DFT results

r²SCAN predicts that tantalum niobium nitride (TaNbN3) (space group Pnma) has a volume per atom of 10 Å^3/atom.
GGA-PBE gives RhPd8Pb (space group P4/m) a volume per atom of 16 Å^3/atom.
r²SCAN gives LaPdTl intermetallic (space group P-62m) a volume per atom of 25 Å^3/atom. In the lab, LaPdTl (P-62m) shows a volume of 24.02 Å³/atom (diffraction).
r2SCAN+rVV10 gives ruthenium bismuth iodide (RuBi4I2) (space group I4/m) a volume per atom of 34 Å^3/atom.
r2SCAN+rVV10 predicts that CaVP2Se6 (space group P-1) has a volume per atom of 25 Å^3/atom.
r2SCAN+U predicts that ZnCo(SeO3)2 (space group P21/c) has a volume per atom of 11 Å^3/atom.
GGA-PBE gives MnPd2 intermetallic (space group Pnma) a volume per atom of 15 Å^3/atom.
r2SCAN+rVV10 predicts that SrCu4P2 (space group R-3m) has a volume per atom of 15 Å^3/atom.
GGA-PBE predicts that lanthanum platinum telluride (LaPtTe) (space group Pnma) has a volume per atom of 29 Å^3/atom.
GGA-PBE predicts that P (elemental phosphorus) (space group Pm-3m) has a volume per atom of 15 Å^3/atom. As measured, P (Cmce) has a volume of 19.03 Å³/atom (293 K, diffraction).
r2SCAN+rVV10 gives Mg(SO3F)2·4H2O (space group C2/m) a volume per atom of 10 Å^3/atom.
r²SCAN gives barium titanium fluoride (Ba3Ti4F18) (space group P-1) a volume per atom of 17 Å^3/atom.
r²SCAN predicts that KAlO2 (potassium metaaluminate) (space group P2_12_12_1) has a volume per atom of 14 Å^3/atom. When KAlO2 (Pbca) is measured, the volume is 14.35 Å³/atom (diffraction).
r2SCAN+U gives rubidium manganese vanadium chloride (Rb2MnVCl6) (space group Fm-3m) a volume per atom of 26 Å^3/atom.
r²SCAN gives zinc palladium fluoride (ZnPdF6) (space group R-3) a volume per atom of 12 Å^3/atom. As measured, it has a volume of 12.10 Å³/atom (diffraction).
r2SCAN+rVV10 gives cesium rubidium gold iodide (CsRb3AuI3) (space group Pm-3m) a volume per atom of 49 Å^3/atom.